Computed values

formula, symmetry, system, theory, remark, result, experimental value
PdPt5, "P4/mmm, tetragonal", -, PET-OMat-S (machine-learned potential), -, formation energy -0.02 eV/atom, -
C2H6Mg, "P21/c, monoclinic", -, CAM-B3LYP, -, calculated smallest direct gap 8.029 eV, -
HIOSr, "P63mc, hexagonal", -, ωB97X, -, calculated band gap 8.80 eV, -
BaO7Si2Zn2, "Cmcm, orthorhombic", +3% shear strain between [100] and [001], DFT-HSE06, -, calculated smallest direct gap 5.414 eV; median energy of the optical transitions 13.41 eV, -
GaAl2P3, P3m1, +1.6% uniaxial strain along [0001], GW (G0W0 from PBE), -, calculated smallest direct gap 2.915 eV, -
AuSb2U, "P4/nmm, tetragonal", +3% biaxial strain in the (001) plane, DFT-HSE06, -, magnetic moment 0.00 μB/atom, "unstrained AuSb2U (P4/nmm): saturation moment per atom = 0.2 μB (1.9 K, spontaneous magnetization)"
AlInIr2Zr2, "P-6m2, hexagonal", -, PET-OMAD-S (machine-learned potential), -, shear modulus (Hill average) 32.47 GPa; Young's modulus (Hill average) 91.27 GPa; elastic constant C11 257.7 GPa; elastic constant C12 176.6 GPa; elastic constant C13 115.6 GPa; elastic constant C33 176.9 GPa, -
C8H32B6CrO2, "P21/c, monoclinic", at 4.5 GPa, optB88-vdW, "not the ground state; doubtful: the run may have ended in a false, metastable or unconverged electronic or spin state", hole mass (harmonic mean over directions) 8.236 m_e; largest spin moment on one atom 1.792 μB, -
As4Ni3PdZr3, "Pm, monoclinic", -, SCAN, doubtful: it includes the strain energy of another functional's geometry, formation energy -0.90 eV/atom, -
La3Cu, Pnma, -, PET-MAD-S 1.6 (machine-learned potential), -, volume 30.2 Å³/atom, -
C4H6N2Te2Ge, "Pmmn, orthorhombic", at 1 GPa, rVV10, -, lowest optical phonon at the zone centre (negative if imaginary) 23.46 cm⁻¹, -
Au8Nb3Ta, "Immm, orthorhombic", -, DFT-r2SCAN, -, volume 17.2 Å³/atom, -
FeSiZr, "P4/nmm, tetragonal", -, MACE-MPA-0 (machine-learned potential), doubtful: it relaxed to a cell whose proportions differ from the given one's by over 8%, volume 15.1 Å³/atom, -
C10H8Br2Cl2N2Pt, P-1, at 1 GPa, r2SCAN+D3(BJ), without LO-TO splitting, highest zone-center phonon 3223 cm-1, -
AlGaNSb, "Pmc21, orthorhombic", -, DFT-HSE06, -, density of states within about 0.4 eV of the Fermi level 0.139 states/eV per atom, -
SSe3Zn4, "Amm2, orthorhombic", -, PET-OMat-S (machine-learned potential), -, volume 22.7 Å³/atom, -
LaBiO3, P-3m1, on the lattice of YBiO3, rSCAN, -, hole mass (harmonic mean over directions) 2.514 m_e, -
Sc2GeO4, Fd-3m, at 8 GPa, DFT-HSE06, -, calculated band gap 2.99 eV, -
Pt2B, P63/mmc, -, r2SCAN-L, -, formation energy -0.14 eV/atom, -
AlAsInSb, "Pmc21, orthorhombic", -, DFT-r2SCAN, -, shear modulus (Hill average) 30.47 GPa; Young's modulus (Hill average) 77.52 GPa; Poisson's ratio (Hill average) 0.272; Vickers hardness (empirical estimate) 4.601 GPa; longitudinal speed of sound in a polycrystal 4.455 km/s, -
GaMg2NiO6, "R3, rhombohedral", on the lattice of Mg2PtGaO6, optB86b-vdW, -, largest spin moment on one atom 0.214 μB, -
SrBi2TiO6, R3, -, MACE-MPA-0 (machine-learned potential), -, formation energy -2.25 eV/atom, -
Cd3Zn2STe4, Cm, -, DFT-HSE06, -, electron effective mass 0.12 m_e, -
Ag12SbSn3, "Fmm2, orthorhombic", -, DFT-r2SCAN, -, density of states within about 0.4 eV of the Fermi level 0.240 states/eV per atom, -